* ordered Mg0.5Zn0.5O in P3m1: PBE computed bandgap energy 1.82 eV [measured: Mg0.5Zn0.5O (alloy): band gap 4.5 eV (film, metastable solid solution)]
* MoC, (11-20)-oriented slab, about 7 Å thick, with germanium in place of the outermost carbon: PBEsol computed bandgap energy 0.00 eV
* AgCoO2 in R-3m: r²SCAN0 computed bandgap energy 3.83 eV
* ordered In0.5Ga0.5Te in P63mc, 2D slab, 1L nanosheet: HSE03 computed bandgap energy 1.93 eV
* WMoSe3Te in C2/m: rev-vdW-DF2 computed bandgap energy 0.69 eV
* WMoVS6 in Cm, 2D slab, 1L nanosheet: r²SCAN+D3(BJ) computed bandgap energy 0.00 eV
* I-Cu2WS4, 2D slab, 1L nanosheet: LDA computed bandgap energy 1.57 eV [measured: bulk Cu2WS4 (I-42m): band gap 2.1 eV (powder, diffuse reflectance)]
* wurtzite AlN in P63mc, (11-20) surface, 7.8 Å film: AM05 computed bandgap energy 2.89 eV [measured: bulk AlN (wurtzite, P63mc): band gap 5.9 eV (300 K)]
* ordered Mg0.5Zn0.5F2 in P-421m, (100) surface, 4.7 Å slab: HSE06@PBE computed bandgap energy 7.09 eV
* ordered SnSe0.5S1.5 in P-3m1: vdW-DF-cx computed bandgap energy 0.93 eV
* ordered PtGe0.5Si0.5 in Pmc21, (010) surface, 12.1 Å slab: PBE computed bandgap energy 0.00 eV
* wurtzite SiC: r2SCAN computed bandgap energy 2.70 eV [measured: band gap 3.33 eV (2H, indirect)]
* rocksalt InN in Fm-3m: PBEsol (remark: doubtful: the gap is so narrow that the bands may be crossed or inverted) computed bandgap energy 0.04 eV [measured: InN (P63mc): band gap 0.67 eV]
* Ge5STe4 in Cm, (010) surface, 6.1 Å film: HSE06 computed bandgap energy 0.73 eV
* NbTa2VSe8 in P-1: HSE06 (remark: not the ground state) computed bandgap energy 0.00 eV
* alumotantite (AlTaO4), (010) surface, 17.1 Å slab: PBE computed bandgap energy 3.29 eV
* BiSb3Te6 in Pm, sheet, 2 layers: HSE06+D3(BJ) computed bandgap energy 0.66 eV [measured: bulk BiSb3Te6 (alloy, R-3m): band gap 0.17 eV (FTIR absorption edge)]
* ordered Hf0.5Zr0.5Al3 in I4mm, (100) surface, 6.0 Å slab: PBEsol computed bandgap energy 0.00 eV
* β-Si3N4: LDA computed bandgap energy 4.14 eV [measured: Si3N4 (amorphous): band gap 5.0 eV (stoichiometric)]
* CuZr2, (001)-oriented slab, about 11 Å thick, with aluminum in place of the outermost zirconium: optB86b-vdW computed bandgap energy 0.00 eV
* In2AlP2As in P3m1, (11-20) surface, 10.4 Å slab: PBE computed bandgap energy 1.12 eV
* FeSi-type CoSi, (001) surface, 11.1 Å slab: r2SCAN computed bandgap energy 0.00 eV
* AlPO4 in I-4: PBEsol computed bandgap energy 5.74 eV [measured: AlPO4 (phase not stated): optical gap 8.1 eV]
* Au2Cu in P-3m1: PBEsol computed bandgap energy 0.00 eV
* Ba2ScCAs in P-6m2: AM05 computed bandgap energy 0.00 eV
* ordered K0.5Na0.5I in R-3m, (11-20) surface, 9.4 Å slab: PBE computed bandgap energy 3.47 eV
* ZrTiNbN3 in P3m1, (11-20) surface, 4.6 Å film: PBEsol computed bandgap energy 0.00 eV
* Ag in Fm-3m: RPBE computed bandgap energy 0.00 eV [measured: band gap 0 eV (a metal, no gap)]
* Hf2ZrTaSi8 in C222: PBE computed bandgap energy 0.00 eV
* GaAlO3 in Pmn21, (100) surface, 7.7 Å slab: HSEsol (remark: doubtful: the cells may differ in a second way, such as a distortion that only some of them made, so their differences needn't come from the stated change) computed bandgap energy 4.21 eV [measured: GaAlO3 (alloy, R-3c): band gap 6.45 eV (film, XPS energy-loss onset)]
* ordered Sc0.5In0.5N in Pmmn: HSE06 computed bandgap energy 3.01 eV
* CuP2 in P21/c: r²SCAN+D3(BJ) computed bandgap energy 1.01 eV [measured: band gap 1.55 eV (optical absorption edge at room temperature)]